Computed values

orthorhombic Cd2CrO4 (Fmmm) by r2SCAN meta-GGA (remark: not the ground state) -> net spin moment 0.0 μ_B/atom
FeCo3 (Pm-3m) by DFT (PBEsol) (remark: doubtful) -> average vF 2.918 10⁵ m/s
cubic Fe (Fm-3m) by DFT-LDA (remark: doubtful) -> atomic volume 10 Å3/atom; vs expt.: volume 11.58 Å³/atom (diffraction)
rhombohedral Ta2Nb3C5 (R-3m) by PET-OMAD-S (machine-learned potential) -> single-crystal elastic constant C44 182.5 GPa, νH 0.286, speed of sound (longitudinal, polycrystalline) 6.695 km s⁻¹, isotropic aggregate VS 3.664 km s⁻¹, Debye temperature from elastic wave velocities 546.9 K
orthorhombic Ag3NaS2 (Ibam) by DFT-LDA -> electron effective mass 0.60 m₀
orthorhombic FeB (Pnma) by DFT (PBEsol) -> largest Fe–ligand distance in the first coordination shell 2.127 Å
orthorhombic AgCuS (Cmcm), -2.4% (010) biaxial strain by DFT (PBE) -> atomic volume 19 Å3/atom; vs expt.: unstrained AgCuS (Cmcm): volume 18.00 Å³/atom (diffraction)
GePbCSn (P3m1) by revPBE -> electronic DOS in a window of about ±0.2 eV centered on the Fermi energy 0.278 states/eV per atom
GeSb2Te4, sheet by DFT (PBE) (remark: without LO-TO splitting) -> top zone-centre optical mode 183 1/cm
orthorhombic NbMo (Cmmm), +0.75% [010]/[100] shear strain by DFT-LDA -> lowest zone-centre optic mode frequency (negative when imaginary) 196.9 1/cm
BaSrZrNbO6 (F-43m) by RPBE -> electronic DOS in a window of about ±0.2 eV centered on the Fermi energy 0.206 states/eV per atom
orthorhombic Li2Sr4Mn3P6 (Cmcm) by DFT (PBE) -> formation energy from the elements -0.8 eV/atom
orthorhombic TiSi (Cmmm) by PET-OMAD-S (machine-learned potential) -> lowest zone-centre optic mode frequency (negative when imaginary) 185.4 1/cm
columbite TiO2, +1.5% (100) biaxial strain by Buckingham (force field) -> atomic volume 10 Å3/atom; vs expt.: unstrained TiO2 (P42/mnm): volume 10.41 Å³/atom (diffraction)
Al4TeSeS2 (P3m1) by r2SCAN+D3(BJ) -> hole effective mass (harmonic mean over directions) 0.313 m₀
half-Heusler ZrNiSn (F-43m) by DFT (PBEsol) -> νH 0.253, speed of sound (longitudinal, polycrystalline) 5.492 km s⁻¹, isotropic aggregate VS 3.158 km s⁻¹, Debye temperature from elastic wave velocities 393.9 K; vs expt.: Poisson's ratio 0.262 (half-Heusler, polycrystal, RUS), Debye temperature 398 K (from elastic constants, speeds of sound)
cubic Li2TlPb (Fm-3m) by DFT (PBEsol) (remark: doubtful) -> electronic DOS in a window of about ±0.2 eV centered on the Fermi energy 0.450 states/eV per atom, average vF 10.48 10⁵ m/s
cubic Ru3Pt (Pm-3m) by DFT (PBE) -> electronic DOS in a window of about ±0.2 eV centered on the Fermi energy 1.056 states/eV per atom, average vF 5.574 10⁵ m/s, shear modulus (VRH average) 187.6 GPa, polycrystalline Young's modulus (Hill) 464.4 GPa, single-crystal elastic constant C11 484.6 GPa, single-crystal elastic constant C12 200.1 GPa
monoclinic Cu2InGaO4 (C2/m), uniaxial strain ∥ [001]: +1% by DFT-LDA -> electron effective mass 0.46 m₀
Ge2In2O5 (P-3m1) by PBE0 -> theoretical band gap Eg 1.7 eV
orthorhombic LaThW2B8 (Amm2), (001) plane strained biaxially by +1.5%, remaining dimensions unchanged by r2SCAN meta-GGA -> ⟨dNN⟩ 2.073 Å, d_min(B–first shell) 1.750 Å, largest B–ligand distance in the first coordination shell 2.092 Å
InSbTe3, nanosheet by DFT (PBE) (remark: doubtful) -> E_vac − E_CBM 4.6 eV
FePt3 (P4/mmm), at 4.5 GPa by RPBE -> electronic DOS in a window of about ±0.4 eV centered on the Fermi energy 0.862 states/eV per atom, maximum local spin moment 3.340 μB; vs expt.: FePt3 (Pm-3m) at ambient pressure: ordered moment 3.3 μB (for Fe, neutron diffraction)
orthorhombic SnSi2CGe2 (Imm2), -2.4% (010) biaxial strain by DFT (PBE) -> largest C–ligand distance in the first coordination shell 1.886 Å, lattice strain Δd/d0 of the (010) planes 1.200 %
hexagonal Zn2AsI (P-6m2) by DFT (PBEsol) -> atomic volume 22 Å3/atom
SbNbC2, nanosheet, -1.2% in-plane uniaxial strain perpendicular to the shortest lattice vector by GLLB-SC -> electron effective mass 0.25 m₀
cubic LaAl2 (Fd-3m), with the lattice vectors of EuAl2 by LDA (VWN) -> electronic DOS in a window of about ±0.2 eV centered on the Fermi energy 0.627 states/eV per atom
tetragonal SnNb2CGe2 (I-4m2) by PET-OMAD-S (machine-learned potential) -> atomic volume 20 Å3/atom
B2 FeCo by SevenNet-l3i5 (machine-learned potential) -> atomic volume 11 Å3/atom; vs expt.: volume 11.66 Å³/atom (diffraction)
gray Se by PBE+SOC -> atomic volume 30 Å3/atom; vs expt.: volume 26.10 Å³/atom (diffraction)
SrZrPd4Al4 (P4mm) by DFT (PBE) -> formation energy from the elements -0.7 eV/atom
orthorhombic InB5N6 (Amm2) by PBE+D3(BJ) -> atomic volume 11 Å3/atom